First-principles data

orthorhombic Ru2YCP(132) slab (Cmcm, No. 63) by r2SCAN+rVV10 -> vacuum work function 3.87 eV
triclinic V5Li4O10 (P-1, No. 2) by r2SCAN+U -> magnetization M 0.00 Bohr magnetons per atom
Li2C2 (Immm) by r2SCAN -> ΔE_f -0.08 eV atom⁻¹ [observed: formation enthalpy -59.5 kJ/mol (orthorhombic, 298.15 K)]
beta-bismuth tetratitanate by r2SCAN -> E_form of the lowest-energy stoichiometric antisite pair 3.28 eV
TaNi5 (Cmmm), (001) surface, no spin by r2SCAN+rVV10 -> surface energy 3.00 J/m2
cubic TaAs (tantalum monoarsenide) (Fm-3m, No. 225), without spin polarization by r2SCAN -> ΔE_f -0.03 eV atom⁻¹
Cs3AcF6 (P21/c) by r2SCAN -> ε_STH − ε_VBM 4.63 eV, self-trapped hole (STH) binding energy 1.627 eV
orthorhombic GaNiY(210) slab (Pnma, No. 62), without spin polarization by r2SCAN -> vacuum work function 3.44 eV
rhombohedral PdCaF6 (R-3, No. 148) by r2SCAN -> V/N 14.2 Å³/atom [observed: volume 14.18 Å³/atom (diffraction)]
triclinic SnCd7Mg8O16 (P-1, No. 2) by r2SCANh -> ΔE_f -2.00 eV atom⁻¹
RuO2 (Pa-3) by r2SCAN -> magnetization M 0.00 Bohr magnetons per atom
rhombohedral ordered Cd0.8Zn0.2S (R3m, No. 160) by r2SCAN+rVV10 -> Wulff shape flatness 1, mean surface energy of the equilibrium morphology 0.561 J/m2
cubic CdTl6Br8 (Fm-3m, No. 225) by r2SCAN+rVV10 -> bulk modulus B 20 GPa
orthorhombic Pt31PdS32(010) slab (Immm, No. 71) by r2SCAN -> surface energy 1.10 J/m2
orthorhombic PdHf3N (Cmcm, No. 63) by r2SCAN -> mass per unit volume 13.31 g cm⁻³, energy relative to competing phases -18 meV atom⁻¹, cohesion energy 6.80 eV atom⁻¹, density of states at the Fermi level 0.43 per eV per atom
orthorhombic Mn4BaNaAs4 (Cmmm, No. 65) by r2SCAN -> magnetization M 0.00 Bohr magnetons per atom
C15 Pt2La by r2SCAN -> ΔE_f -1.16 eV atom⁻¹
Fe2P-type Pd2Ge, compare: elements by RPBE -> RPBE equilibrium volume 15.81 Å³/atom, formation energy computed using the RPBE functional -0.512 eV atom⁻¹
monoclinic NiGeSb(011) slab (P2_1/c, No. 14), without spin polarization by r2SCAN -> surface energy 0.84 J/m2
tetragonal AlZn2AgTe4 (I-42m, No. 121), neutral Ag vacancy defect (Vac_Ag) by r2SCAN -> M_tot(with vacancy) − M_tot(pristine) 0.00 μ_B
tetragonal LiKTe (P4/nmm, No. 129) by HSE06 -> computed direct gap E_g^dir 3.28 eV
Tm2PbTe (I41/amd), (001) surface by r2SCAN+rVV10 -> vacuum work function 3.99 eV
orthorhombic Zn3Y2(011) slab (Immm, No. 71) by r2SCAN -> vacuum work function 2.99 eV
trigonal ZnMg2As2 (P3m1, No. 156) by r2SCAN+rVV10 -> bulk modulus B 65 GPa
cubic Ba2InNbO6 (barium indium niobate) (Fm-3m, No. 225), (100) surface plane by r2SCAN (remark: with the H2O split) -> H2O adsorption energy at a metal or metalloid cation site -1.47 eV, relative energy of adsorption ΔE_ad(H2O) − ΔE_ad(NH3) at a surface metal or metalloid ion -0.54 eV
tetragonal Tl2Pd(110) slab (I4/mcm, No. 140) by r2SCAN -> vacuum work function 3.75 eV
monoclinic Zn3Te2Se (Cc, No. 9) by r2SCAN+rVV10 -> bulk modulus B 57 GPa
rhombohedral TaInO3 (R-3, No. 148) by r2SCAN+rVV10 -> V/N 16.9 Å³/atom
trigonal Zn3SeS2 (P3m1, No. 156) by DD-r2SCANH with spin-orbit coupling -> bandgap difference (lowest direct − fundamental, DD-r2SCANH) 0.00 eV
monoclinic Hf4YN6 (C2/m, No. 12) by r2SCAN -> ΔE_f -1.86 eV atom⁻¹
dimorphite (As4S3) (Pnma), (011) surface by r2SCAN+rVV10 (remark: perhaps lowered by a distortion) -> surface energy 0.16 J/m2
cubic TaTi7C8(100) slab (Fm-3m, No. 225) by r2SCAN -> surface energy 1.75 J/m2